Computed values

formula; space group; case; observed; theory; calculated E_gap [eV]
Co1 Pt5; P-62m; (10-10) surface, slab thickness = 4.1 Å; -; HISS; 0.00
Cu4 S4 Zr1; I-42m; -; -; DFT (PBEsol); 1.63
ordered Cs0.5K0.5O4Cl; R-3m; -; -; WC; 6.12
Al4 Ni3 Ti1; I4/mmm; (100) surface, slab thickness = 5.8 Å; -; HSEsol; 0.00
Au1 Pb3; I-42m; (101) surface, slab thickness = 8.0 Å; bulk Au1 Pb3 (I-42m): band gap 0 eV (a metal, no gap); hybrid DFT (HSE06); 0.00
Cu2 Mg1 Se2; -; film with its surfaces parallel to the (11-20) planes, about 8 Å thick, orientation given in the ordered crystal's axes, with sulfur in place of the outermost selenium; -; DFT (r2SCAN); 1.32
Ru2 Ta1 Ti3; P4/mmm; -; -; DFT (r2SCAN); 0.00
BaSrS12; C2; -; -; TPSSh; 2.30